DFT results

According to DFT-r2SCAN, Ca1 O11 V4 (C2/m) has a frequency of the highest optical mode at q = 0 neglecting LO–TO splitting of 1082 cm^-1, a position of the strongest Raman peak between 120 and 400 cm⁻¹ of 156 cm^-1, a Raman scattering efficiency of the strongest peak in the 120–400 cm⁻¹ range of 797.3 10⁻⁹ per cm and steradian, a peak area of the strongest Raman mode in the 120–400 cm⁻¹ region normalized to the area of the entire spectrum of 24 % and a differential Raman cross-section per unit volume summed over all non-LO lines between 120 and 400 cm⁻¹ of 1692.4 10⁻⁹ per cm and steradian.
At the DFT-r2SCAN level, BeMoO₄ (beryllium molybdate) (I4̄) shows a frequency of the highest optical mode at q = 0 neglecting LO–TO splitting of 1051 cm^-1, a position of the strongest Raman peak between 700 and 1400 cm⁻¹ of 1051 cm^-1, a Raman scattering efficiency of the strongest peak in the 700–1400 cm⁻¹ range of 237.9 10⁻⁹ per cm and steradian, a peak area of the strongest Raman mode in the 700–1400 cm⁻¹ region normalized to the area of the entire spectrum of 52 % and a differential Raman cross-section per unit volume summed over all non-LO lines between 700 and 1400 cm⁻¹ of 296.1 10⁻⁹ per cm and steradian.
At the DFT-r2SCAN level, TlI-type silver chloride shows a frequency of the highest optical mode at q = 0 neglecting LO–TO splitting of 181 cm^-1, a relative contribution of the strongest band to the total infrared intensity of 39 %, an integrated intensity of the strongest infrared band of 86 km/mol per formula unit, a volume-normalized sum of all IR mode intensities of 5.39 km/mol per Å³ and a strongest IR peak wavenumber of 134 cm^-1. When AgCl (Fm-3m) is measured, the highest zone-centre phonon is 105 cm⁻¹ (290 K, far-infrared reflection).
According to r2SCAN+U, Cu3 Na1 O2 (R3̄m) has a frequency of the highest optical mode at q = 0 neglecting LO–TO splitting of 649 cm^-1, a relative contribution of the strongest band to the total infrared intensity of 67 %, an integrated intensity of the strongest infrared band of 733 km/mol per formula unit, a volume-normalized sum of all IR mode intensities of 12.62 km/mol per Å³ and a strongest IR peak wavenumber of 649 cm^-1.